Experimentally, NbAs (I41md) has a = 3.452, c = 11.673 Å (tetragonal NbAs-type, 300 K, powder XRD) and a density of 7.93 g/cm³ (tetragonal). According to DFT-PBE, NbAs [I41md] has a lattice constant a of 3.472 Å, a lattice constant c of 11.75 Å, a density of 7.866 g/cm³, a mean distance to the nearest neighbour of 2.631 Å and a shortest distance from Nb to another atom of 2.631 Å.
At the DFT (LDA) level, trigonal In2NP [P3m1, #156] (P = 1.5 GPa) shows a lattice constant a of 3.770 Å, a lattice constant c of 18.80 Å, a density of 5.914 g/cm³ and a mean distance to the nearest neighbour of 2.254 Å.
According to DFT-PBE, GeSi5N8 [Pm] (+1.6% uniaxial strain along [100]) has a lattice constant a of 7.841 Å, a lattice constant b of 2.950 Å, a lattice constant c of 7.734 Å, a density of 3.498 g/cm³, a mean distance to the nearest neighbour of 1.753 Å and a shortest distance from Si to its first shell of neighbours of 1.725 Å.
At the DFT-PBEsol level, TiVO4 [Pmn21] shows a lattice constant a of 2.876 Å, a lattice constant b of 9.171 Å, a lattice constant c of 4.568 Å, a density of 4.487 g/cm³ and a mean distance to the nearest neighbour of 1.902 Å.
In the lab, Mg2SiO4 (Pnma) shows a = 10.207, b = 5.98, c = 4.756 Å (298 K, diffraction, on the paper's own axes). In the lab, Mg2SiO4 (forsterite, Pnma) at ambient pressure shows a density of 3.222 g/cm³ (298 K, specific gravity). According to DFT-r2SCAN, forsterite (Mg2SiO4) [Pnma] (at 2.5 GPa) has a lattice constant a of 10.08 Å, a lattice constant b of 5.925 Å, a lattice constant c of 4.728 Å, a density of 3.308 g/cm³, a mean distance to the nearest neighbour of 1.749 Å and a shortest distance from Mg to its first shell of neighbours of 2.027 Å.
According to DFT-PBEsol, Cu2SiO4 [I41/amd] (+1.5% uniaxial strain along [001]) has a lattice constant a of 5.385 Å, a lattice constant c of 10.30 Å, a density of 4.874 g/cm³, a mean distance to the nearest neighbour of 1.726 Å, a shortest distance from O to its first shell of neighbours of 1.647 Å and a longest distance from O to its first shell of neighbours of 1.647 Å.
According to DFT-PBE, cubic GaCo4AuS8 [F-43m, #216] (P = 2 GPa) has a lattice constant a of 9.637 Å, a density of 5.632 g/cm³, a mean distance to the nearest neighbour of 2.261 Å, a shortest distance from Au to its first shell of neighbours of 2.401 Å, a longest distance from Au to its first shell of neighbours of 2.401 Å and a change in volume of -1.746 %.
According to rev-vdW-DF2, hexagonal AlB3N4 [P-6m2, #187] (P = 4 GPa) has a lattice constant a of 2.625 Å, a lattice constant c of 23.78 Å, a density of 2.702 g/cm³, a mean distance to the nearest neighbour of 1.557 Å, a shortest distance from B to its first shell of neighbours of 1.516 Å and a longest distance from B to its first shell of neighbours of 1.516 Å.
According to DFT-PBEsol, hexagonal Hf2MoC3 [P63mc, #186] has a lattice constant a of 3.561 Å, a lattice constant c of 15.61 Å, a density of 9.472 g/cm³, a mean distance to the nearest neighbour of 2.055 Å, a shortest distance from Hf to its first shell of neighbours of 2.117 Å and a longest distance from Hf to its first shell of neighbours of 2.300 Å.
According to DFT-PBEsol, FePtNi6 [Pmm2] (+1% biaxial strain in the (001) plane) has a lattice constant a of 4.119 Å, a lattice constant b of 5.084 Å, a lattice constant c of 4.307 Å, a density of 11.10 g/cm³, a mean distance to the nearest neighbour of 2.477 Å and a shortest distance from Fe to its first shell of neighbours of 2.470 Å.
At the DFT-PBE level, tetragonal Pd2BaPSb [P4mm, #99] (+1% isotropic strain within the (001) plane) shows a lattice constant a of 4.452 Å, a lattice constant c of 6.080 Å, a density of 6.930 g/cm³, a mean distance to the nearest neighbour of 2.711 Å, a shortest distance from Sb to its first shell of neighbours of 2.693 Å and a longest distance from Sb to its first shell of neighbours of 2.765 Å.
According to DFT-PBE, monoclinic ordered Sc0.875In0.125N [C2/m, #12] (-1% isotropic strain within the (010) plane) has a lattice constant a of 11.01 Å, a lattice constant b of 6.448 Å, a lattice constant c of 5.502 Å, a density of 4.887 g/cm³, a mean distance to the nearest neighbour of 2.222 Å and a shortest distance from In to its first shell of neighbours of 2.311 Å.